DFT results

Formula & Space group & Case & Theory & Remark & Result & expt. \\
\hline
cubic lead zirconium tin oxide Pb$_2$ZrSnO$_6$ & Fm$\bar{3}$m & - & PBEsol & - & atomic volume 14 Å³ per atom & - \\
LiPd & P-6m2 & - & WC+SOC & - & calculated energy gap 0.0 eV & - \\
monoclinic Mn-Ga compound Mn$_3$Ga & P2$_1$/m & +1% equibiaxial strain in (010), other strain components zero & PBE & - & E$_{strain}$ 2.394 meV per atom; average in-plane stress (tensile positive) 3.321 GPa & - \\
montroydite (HgO) & Pnma & - & SevenNet-l3i5 (machine-learned potential) & doubtful: it includes the strain energy of another functional's geometry & formation energy -0.3 eV/atom & formation enthalpy -90.79 kJ/mol (298 K) \\
trigonal ruthenium cobalt nickel silicide RuCoNiSi$_6$ & P3m1 & - & PBE & doubtful: it includes the strain energy of another functional's geometry & formation energy -0.4 eV/atom & - \\
hexagonal tantalum vanadium nitride TaVN$_2$ & P$\bar{6}$m2 & +2.4% equibiaxial strain in (10$\bar{1}$0), other strain components zero & WC & doubtful & D(E) averaged from about 0.2 eV below to about 0.2 eV above E$_F$ 0.084 states/eV per atom & - \\
orthorhombic Co-Ni-Al compound CoNiAl$_2$ & Cmmm & - & PBEsol & - & unit-cell parameter a 5.701 Å; unit-cell parameter b 11.48 Å; c-axis length 2.813 Å; density ρ 6.191 g/cc; mean nearest-neighbour distance 2.458 Å; smallest first-neighbour distance of aluminum 2.452 Å & - \\
cubic Zn-Mn compound ZnMn & Pm$\bar{3}$m & - & r2SCAN & - & magnetization M 1.9 μ_B/atom & - \\
cubic cesium lead tribromide & - & under +4.5% shear between [110] and [001] & CHGNet 0.3.0+D3(BJ) (machine-learned potential) & - & E$_{strain}$ 0.265 meV per atom; stress in shear 0.048 GPa & - \\
trigonal lanthanum neodymium oxide LaNdO$_3$ & P3m1 & - & SevenNet-l3i5 (machine-learned potential) & - & atomic volume 16 Å³ per atom & - \\
rhombohedral lithium niobium bismuth oxide Li$_2$NbBiO$_6$ & R3 & +4.5% (0001) biaxial strain & r2SCAN & - & calculated E$_g$ (direct) 1.611 eV & - \\
orthorhombic mercury thiogallate & Fmm2 & - & PBEsol & - & total-energy difference E − E(ordered I$\bar{4}$) 12.41 meV per atom & - \\
orthorhombic Ti$_3$SiO$_4$ & Imm2 & - & PET-OMat-S (machine-learned potential) & - & atomic volume 10 Å³ per atom & - \\
hexagonal lithium zinc boride LiZn$_3$B & P6/mmm & P = 9 GPa & PBE & - & unit-cell parameter a 5.064 Å; c-axis length 5.627 Å; density ρ 5.686 g/cc; mean nearest-neighbour distance 2.281 Å; smallest first-neighbour distance of lithium 2.813 Å; largest Li–ligand distance in the first coordination shell 2.981 Å & - \\
monoclinic niobium selenide Nb$_2$Se$_3$ & P2$_1$/m & - & r2SCAN & - & unit-cell parameter a 6.600 Å; unit-cell parameter b 3.470 Å; c-axis length 9.275 Å; density ρ 6.814 g/cc; mean nearest-neighbour distance 2.577 Å; angle between the a and c axes of the conventional cell 104.1 ° & a = 6.503, b = 3.434, c = 9.215 Å (diffraction, on the paper's own axes), density 7.012 g/cm³ (Mo2S3 type, X-ray density, X-ray diffraction) \\
monoclinic calcium iron oxide Ca$_2$Fe$_3$O$_5$ & C2/m & - & r2SCAN & - & magnetization M 0.0 μ_B/atom & - \\
In2GaAlN4 & Pm & - & PET-OMAD-S (machine-learned potential) & - & atomic volume 13 Å³ per atom & - \\
Hf2RuNb2N5 & R3m & - & r2SCAN & doubtful: it includes the strain energy of another functional's geometry & formation energy -1.1 eV/atom & - \\
rhombohedral ScLaInAlO$_6$ & R3 & - & r2SCAN & - & electron band mass 0.47 m₀ & - \\
monoclinic sodium nickel silver fluoride NaNi$_2$AgF$_7$ & C2/c & - & r2SCAN & - & calculated band gap on the k-point mesh, which may exceed the true gap (0 if below 0.1 eV) 0.12 eV & - \\
rhombohedral cobalt nickel silicide CoNi$_3$Si$_8$ & R$\bar{3}$m & +2% [100] uniaxial strain & r2SCAN+rVV10 & - & D(E) averaged from about 0.4 eV below to about 0.4 eV above E$_F$ 0.186 states/eV per atom; E$_{strain}$ 2.990 meV per atom; axial stress under uniaxial loading (tensile positive) 4.044 GPa & - \\
trigonal ordered Mg$_{0.125}$Cd$_{0.375}$Zn$_{0.5}$O & P3m1 & +0.5% [0001] uniaxial strain & PBE & - & atomic volume 14 Å³ per atom & - \\
tetragonal calcium zirconium tin oxide Ca$_2$ZrSnO$_6$ & P4/mmm & P = 5 GPa & PBE & - & volume change -3.006 % & - \\
cubic Eu-Pd-Zn compound Eu$_4$PdZn$_{12}$ & Im$\bar{3}$m & - & PBE+U & - & atomic volume 21 Å³ per atom & - \\
cubic vanadium aluminum boride V$_3$Al$_2$B & P4$_1$32 & - & PBE & - & largest atomic spin magnetic moment 0.000 μB & - \\
cubic ZnCNi$_3$ & Pm$\bar{3}$m & +3% (001) biaxial strain & PBE & doubtful & strain perpendicular to the (001) plane -1.860 % & - \\
hexagonal Ta-W-Ni compound TaWNi$_6$ & P$\bar{6}$m2 & -2.4% (0001) biaxial strain & PET-OMat-S (machine-learned potential) & - & atomic volume 12 Å³ per atom & - \\
SnSe2 & - & sheet & r2SCAN & - & mean nearest-neighbour distance 2.717 Å; thickness between the outermost atoms 3.149 Å; unit-cell parameter a 3.836 Å; mean distance d$_{avg}$ of the 3 nearest atoms from the Se site 2.717 Å & - \\
monoclinic titanium niobium vanadium oxide Ti$_2$NbVO$_8$ & C2/m & - & CHGNet 0.3.0 (machine-learned potential) & without LO-TO splitting & top zone-centre optical mode 740 cm-1 & - \\
YSnSbS$_4$ & - & 2D slab, using the ScSnSbS$_4$ cell parameters & r2SCAN & doubtful & conduction band minimum below the vacuum level 4.2 eV & - \\
orthorhombic tungsten titanium oxide WTiO$_4$ & Cmmm & - & PET-OMat-S (machine-learned potential) & doubtful: it relaxed to a cell whose proportions differ from the given one's by over 8% & lowest ω$_{opt}$(Γ) (< 0 if imaginary) -244.1 cm-1 & - \\
triclinic calcium copper vanadium oxide CaCuV$_4$O$_{12}$ & P$\bar{1}$ & - & PBE & - & largest atomic spin magnetic moment 0.590 μB & - \\